First-principles data

According to PBE, AlIn5N6 (space group Pmm2, orthorhombic) (remark: without LO-TO splitting) has a top zone-centre optical mode of 640 cm^-1. At the MACE-MPA-0 (machine-learned potential) level, tetragonal YC2 (space group I4/mmm) (+3% biaxial strain in the (100) plane) shows an atomic volume of 15 Å³ per atom. Experimentally, unstrained YC2 (I4/mmm) has a volume of 13.95 Å³/atom (diffraction). According to PBE+D3(BJ), AuInO (space group Cmme, orthorhombic) (remark: doubtful) has a N(E) within ~0.2 eV of E_F of 0.065 states/eV per atom. According to PBEsol, CuBa2HgO4 (space group P4/mmm, tetragonal) (uniaxial strain ε = +1.5% along [100]) has an atomic volume of 18 Å³ per atom. At the PBE level, ordered Hf0.5Ti0.5WO5 (space group Pmm2, orthorhombic) shows a calculated E_g (direct) of 0.413 eV. At the PBEsol level, ordered Y3In0.5Al0.5N4 (space group P-42m, tetragonal) shows a density of 4.960 g/cm³, an average nearest-neighbor distance ⟨d_NN⟩ of 2.149 Å, a cell parameter a of 5.106 Å, a lattice parameter c of 10.11 Å and a mean bond length between the Y site and its 4 nearest neighbours of 2.245 Å. According to PBE, PtFe5 (space group C2/m) (on the lattice of PtNi5) has a degree of spin polarisation around E_F of -16.26 % and a highest spin moment of any atom of 2.529 Bohr magnetons. At the PBEsol level, Sn2Cu3Co3 (space group Amm2, orthorhombic) shows a cell parameter a of 4.226 Å, a lattice parameter b of 5.339 Å, a lattice parameter c of 9.153 Å, a density of 9.728 g/cm³, an average nearest-neighbor distance ⟨d_NN⟩ of 2.537 Å and a d_min(Sn–first shell) of 2.618 Å.